Formula & Symmetry & Theory & Computed electronic band gap [eV] & experimental value \\
\hline
tetragonal lanthanum oxyiodide (LaOI) & #129 & LDA & 3.56 & optical gap = 4.82 eV (powder, diffuse reflectance edge) \\